First-principles data

rhombohedral NiPdCl6 in R-3 by PBE0 (remark: not the ground state) => calculated band gap 2.61 eV
2H-stannic sulfide in P-3m1, -3% [1-100] uniaxial strain, lateral dimensions fixed by HSE06+D3(BJ) => calculated band gap 2.13 eV [experiment: SnS2 (P-3m1): band gap = 2.22 eV (single crystal, n-type, grown by chlorine vapor transport)]
monoclinic BiSbSeTe2 in P2/m by optB86b-vdW => calculated band gap 0.00 eV
tetragonal ZnPt2ScLa in I-4m2 by AM05 => calculated band gap 0.00 eV
Ga4B2As3Sb3 in P3m1, +0.5% biaxial strain in the (0001) plane by PBEsol+D3(BJ) => calculated band gap 0.00 eV
ilmenite-type ZnSnO3 in R-3 by QSGW => calculated band gap 4.66 eV [experiment: optical gap = 3.7 eV (at an unstated temperature, by optical absorption)]
wurtzite InSb in P63mc, +0.75% uniaxial strain along [0001] by PBE0 => calculated band gap 0.91 eV [experiment: unstrained InSb (zincblende, F-43m): band gap = 0.17 eV (300 K)]
LaVO4 in I41/a, at 1.5 GPa by PBEsol+SOC => calculated band gap 3.10 eV [experiment: LaVO4 (monoclinic monazite, P21/c) at ambient pressure: band gap = 3.5 eV (powder)]
Zn5S4Te in R3m, at 1.5 GPa by hybrid DFT (HSE06) => calculated band gap 1.19 eV
CaO (burnt lime), -1.6% (111) biaxial strain by DFT (LDA) => calculated band gap 3.40 eV [experiment: unstrained CaO (rocksalt, Fm-3m): band gap = 6.9 eV]
TeO3 in R-3c, +0.8% biaxial strain in the (10-10) plane by hybrid DFT (HSE06) => calculated band gap 2.80 eV [experiment: unstrained TeO3 (R-3c): band gap = 3.1 eV (reanalysis of a published diffuse reflectance spectrum)]
CdHgZn2S4 in Cm, at 4 GPa by DFT-PBEsol => calculated band gap 1.03 eV
tetragonal ZnCuZr4 in P4/mmm, keeping the Ti4CuZn lattice by hybrid DFT (HSE06) => calculated band gap 0.00 eV
tetragonal PbTiO3 in P4mm, -3.6% uniaxial strain along [100], other dimensions held by DSH => calculated band gap 3.44 eV
rhombohedral AlKC2O6 in R-3 by HSE12s => calculated band gap 7.27 eV
trigonal Mo3S3Se2Te in P3m1, -0.8% uniaxial strain parallel to [1-100] by DFT (LDA) => calculated band gap 0.00 eV
rhombohedral BaSnF6 (barium hexafluorostannate) in R-3m, +2% uniaxial strain parallel to [11-20] by hybrid DFT (HSE06) => calculated band gap 7.61 eV
CsKNaSb in P-3m1, -4.5% uniaxial strain along [11-20] by DD-r2SCANH => calculated band gap 1.35 eV
tetragonal ordered Ga0.2Al0.8P in I-4, +1.6% biaxial strain parallel to (001), zero out-of-plane strain by DFT (r2SCAN) => calculated band gap 1.87 eV
Ag2Au2SnPbO4 in C2, -1% biaxial strain in the (001) plane by hybrid DFT (HSE06) => calculated band gap 1.45 eV
monoclinic ScNbO4 (scandium orthoniobate) in C2/m by DFT-PBEsol => calculated band gap 3.26 eV [experiment: ScNbO4 (monoclinic wolframite-type, P2/c): band gap = 4.8 eV (powder, UV-vis diffuse reflectance)]
tetragonal VNbO5 in P4/nmm by PBEsol+U => calculated band gap 1.82 eV
BaMgIn3 in I-4m2, -1% biaxial strain in the (001) plane by r2SCAN+D3(BJ)-ATM+SOC => calculated band gap 0.00 eV
orthorhombic ordered W0.5Mo0.5O2 in Cmmm by PBEsol+DMFT => calculated band gap 0.00 eV
hexagonal CaSrNCl in P6_3mc by DFT-PBEsol => calculated band gap 2.13 eV
rhombohedral VNb4ZrN6 in R3 by vdW-DF2 => calculated band gap 0.00 eV
tetragonal AlIn2As2Sb in I-4m2, at 1.5 GPa by mBEEF => calculated band gap 0.52 eV
LaCO3F in P-62m by hybrid DFT (HSE06) => calculated band gap 6.84 eV
tetragonal SnBeAs2 in I-42d, keeping the BeSnP2 lattice by sX-LDA => calculated band gap 0.89 eV
tetragonal Cu2AgTa in P4/mmm by OFR2 => calculated band gap 0.00 eV
monoclinic BiSbV2O8 in P2, +4.5% biaxial strain parallel to (100), zero out-of-plane strain by DFT-PBEsol => calculated band gap 2.49 eV
BTe in R-3m by DD-r2SCANH => calculated band gap 2.13 eV